DFT results

Calculations on Au2LaGe2 (space group I4/mmm, tetragonal) with r2SCAN meta-GGA yield a cell volume per atom of 21.0 Å³ per atom. Calculations on IrEuGe3 (space group I4mm, tetragonal) with r²SCANh yield a polycrystalline shear modulus G of 51.9 GPa, a Young's modulus (isotropic average) of 133 GPa, an isotropic Poisson ratio ν of 0.285, an elastic stiffness constant C11 of 184 GPa, an elastic stiffness constant C12 of 46.4 GPa and an elastic stiffness constant C13 of 71.8 GPa. With r2SCAN meta-GGA, we obtain for AgCd2GaS4 (space group Pmn21) a cell parameter a of 8.178 Å, a cell parameter along the b axis of 6.926 Å and a c-axis length of 6.631 Å. When it is measured, a = 8.139, b = 6.939, c = 6.601 Å (293 K, diffraction, on the paper's own axes). With rev-vdW-DF2, we obtain for CaC2-type barium acetylide a cell parameter a of 4.338 Å and a c-axis length of 7.207 Å. As measured, BaC2 (I4/mmm) has a = 4.39, c = 7.04 Å (tetragonal CaC2 type). Calculations on pyrochlore Ta2Sn2O7 with HSE06+D3 yield a cell volume per atom of 13.4 Å³ per atom. As measured, it has a volume of 13.04 Å³/atom (diffraction). Calculations on barium magnesium niobate (Ba3MgNb2O9) (space group P-3m1, trigonal) with PBE0 yield a calculated smallest direct band-gap energy Eg,dir of 5.33 eV. With vdW-DF2, we obtain for CeSi (space group Pnma) a formation enthalpy of -0.54 eV atom⁻¹. With rVV10, we obtain for diaspore (aluminium oxyhydroxide) (space group Pnma, orthorhombic) a cell parameter a of 9.542 Å, a cell parameter along the b axis of 2.884 Å and a c-axis length of 4.446 Å. Experiment gives it a = 9.421, b = 2.845, c = 4.401 Å (diffraction, on the paper's own axes). Calculations on monoclinic zinc diarsenide (geometry: r2SCAN) with HISS yield a calculated smallest direct band-gap energy Eg,dir of 1.17 eV. Measurements on ZnAs2 (P21/c) find a band gap of 0.92 eV. Calculations on RhCeAs (space group Pnma, orthorhombic) with DFT (PBE) yield a total magnetic moment per atom of 0.00 μB per atom. Calculations on CeTl2P2S7 (space group P21/c, monoclinic) with revPBE (remark: it relaxed far from the starting structure) yield a cell parameter a of 10.245 Å, a cell parameter along the b axis of 6.893 Å, a c-axis length of 22.980 Å and a β angle of 112.02 deg. Calculations on nine-layer rhombohedral barium ruthenate with r²SCAN+D3 (remark: without LO-TO splitting) yield a highest Γ-point phonon frequency of 643 1/cm. Experiment gives it a highest zone-centre phonon of 625 cm⁻¹ (9-layer polytype, single crystal, 300 K, Raman scattering). With vdW-DF3-opt2, we obtain for sodium bromate (NaBrO3) (space group P213, cubic) a cell parameter a of 6.658 Å. Experiment gives it a = 6.72 Å (G0_1 (NaClO3 type), diffraction). With B3LYP, we obtain for Hg3AsS4Br (space group P63mc, hexagonal) (remark: it relaxed far from the starting structure) a calculated electronic band gap of 2.79 eV. In the lab, it shows an optical gap of 2.43 eV (taken as an indirect gap, at room temperature, from a Tauc plot of absorption, on a single crystal). With r²SCAN+D3, we obtain for bismuth copper oxyselenide (BiCuOSe) (space group P4/nmm, tetragonal) a B0 of 92 GPa. As measured, it has a bulk modulus of 83 GPa (powder, synchrotron XRD in diamond anvil cell). With r²SCAN0, we obtain for spinel zinc chromite a formation enthalpy of -2.44 eV atom⁻¹. As measured, it has a formation enthalpy of -1554 kJ/mol, or -2.3008 eV/atom (298 K).